HSE06 run on CoNi₂Pd (space group P4/mmm, no. 123) finished: net spin moment = 0.97 μ_B/atom
r2SCAN run on RhBi2 (space group P-1) finished: volume per atom = 26.3 Å^3/atom [measured: RhBi2 (P21/c): volume 24.14 Å³/atom (diffraction)]
r2SCAN run on Cd4O2SeS (space group I-4) finished: transverse wave speed c_T in a polycrystalline solid = 1.657 km s⁻¹, Θ_D (elastic) = 202.2 K
LDA run on InGaSSe (space group P3m1), sheet, 1 layer finished: ionisation energy = 6.12 eV
HSE06 run on Pb₃Se₂Te (space group P-3m1, no. 164), (10-10) face, film thickness 11.4 Å finished: specific surface energy = 0.34 J/m²
HSE06 run on HgS₃SeZn₃ (space group R3m, no. 160), neutral Se-site vacancy (next to 4 Zn), 48-atom simulation cell finished: mean radial displacement of the defect's first coordination shell (positive outward) = -0.301 Å, largest host-atom relaxation distance = 0.583 Å
r²SCAN+rVV10+SOC run on AgGa₉Y₂ (space group P4/mmm, no. 123) finished: DOS within ~0.4 eV of E_F = 0.280 states/eV per atom
r2SCAN run on LaSc2O4 (space group I41/amd), In substituting for Sc, 1 in 8 finished: DOS within ~0.4 eV of E_F = 0.073 states/eV per atom
r2SCAN run on CdGa₄Sb₄Se (space group Cm, no. 8) finished: lattice parameter along the a axis = 7.506 Å, unit cell dimension b = 4.335 Å, lattice parameter c = 17.91 Å
GAM run on BaHgSe₂ (space group Pmc2₁, no. 26), Cl substituting for Se (site 4 of 4), substituted fraction x = 1/16 (remark: doubtful) finished: net spin magnetisation per cell = 0.333 μ_B, largest atomic spin magnetic moment = 0.054 μ_B
r²SCAN+rVV10 run on Al₃Au₂NiSc₂Zr (space group Amm2, no. 38), (010) face, film thickness 6.2 Å finished: vacuum work function = 3.68 eV
vdW-DF-C09 run on CaClO (space group C2/m, no. 12), freestanding sheet, 3L (remark: doubtful) finished: electron effective mass m* = 0.87 m_e
r2SCAN run on BaGe₂Ni₃ (space group P6₃/mmc, no. 194), Ga substituting for Ge, substituted fraction x = 1/12 finished: DOS within ~0.4 eV of E_F = 0.606 states/eV per atom
r2SCAN run on Au₂Sn₂Sr (space group P2₁/m, no. 11), (100) face, film thickness 9.5 Å finished: average nearest-neighbor distance ⟨d_NN⟩ = 2.856 Å, extent of the slab's atomic coordinates along the surface normal = 8.094 Å, separation of the closest pair of atoms = 2.713 Å
PET-MAD-S 1.6 (machine-learned potential) run on TiSbTe (space group Immm) finished: bulk modulus B_0 = 73 GPa
r2SCAN run on BaNiSi (space group Cmce, no. 64), (001) face, film thickness 11.3 Å finished: specific surface energy = 1.18 J/m²
optPBE-vdW run on WMo9 (space group P4/mmm), Ta substituting for W, 1 in 4 (remark: doubtful: it includes the strain energy of another functional's geometry) finished: substitution energy = -0.55 eV
MACE-MPA-0 (machine-learned potential) run on Ba₂INaO₆ (space group Fm-3m, no. 225) finished: volume per atom = 15.2 Å^3/atom
N12 run on Hf5Ru6Sn (space group Immm), (001) surface, 13.6 Å film (remark: doubtful: it includes the strain energy of another functional's geometry) finished: specific surface energy = 2.75 J/m²
PBEsol run on CoIrO₆Sr₃ (space group R-3c, no. 167), Rh substituting for Ir, substituted fraction x = 1/4 finished: DOS within ~0.4 eV of E_F = 0.476 states/eV per atom, spin polarisation of the electronic states near the Fermi level = -52.02 %, net spin magnetisation per cell = 15.89 μ_B, largest atomic spin magnetic moment = 2.658 μ_B
MACE-MPA-0 (machine-learned potential) run on Ba₂CoN₂ (space group C2/m, no. 12) finished: bulk modulus B_0 = 33 GPa
DSH run on wolframite-type O₄ScTa, Hf substituting for Ta, 25% Hf doping finished: calculated widest gap in the density of states around E_F = 5.248 eV, calculated E_LUMO − E_HOMO = 1.045 eV, net spin magnetisation per cell = 1 μ_B, largest atomic spin magnetic moment = 0.437 μ_B
GAM run on C-type Lu₂O₇Si₂, Cu substituting for Si, substituted fraction x = 1/6 finished: net spin magnetisation per cell = 3 μ_B, largest atomic spin magnetic moment = 0.972 μ_B
r2SCAN run on BLa₂Pd₄Pt₂ (space group I4/mmm, no. 139), Ni substituting for Pt, substituted fraction x = 1/8 finished: DOS within ~0.4 eV of E_F = 0.336 states/eV per atom
HSE06 run on Cu₂Nb₈O₂₁ (space group C2/m, no. 12), Ge substituting for O (site 3 of 8), substituted fraction x = 1/21 finished: substitution energy = 8.26 eV
PBEsol run on Cs2RbFeF6 (space group Fm-3m), (110) surface, 13.0 Å film finished: largest atomic spin magnetic moment = 4.038 μ_B
PBEsol run on Ge₄Nb₅Ta (space group P4/m, no. 83) finished: ΔE_f = -0.48 eV atom⁻¹
vdW-DF2 run on Nb₉Se₂Te₁₆ (space group Cm, no. 8), distant pair finished: DOS within ~0.4 eV of E_F = 0.485 states/eV per atom
MACE-MPA-0 (machine-learned potential) run on LaNiSc₂ (space group P4/mmm, no. 123), Mn substituting for Ni, substituted fraction x = 1/8 finished: substitution energy = 1.14 eV
vdW-DF2 run on ClO₃ScSr₂ (space group P4/nmm, no. 129), (100) face, film thickness 6.1 Å finished: ionisation energy = 4.23 eV
PBEsol run on HfLaN₃Nb (space group P2₁/m, no. 11), neutral Hf on the Nb site, 24-atom simulation cell finished: DOS within ~0.4 eV of E_F = 0.325 states/eV per atom
r2SCAN run on Br₆NaRb₂Rh, (10-10)-oriented slab, thickness ≈ 13 Å, indices referred to the ordered cell, Cs substituted for the outermost Rb finished: electron affinity = 3.48 eV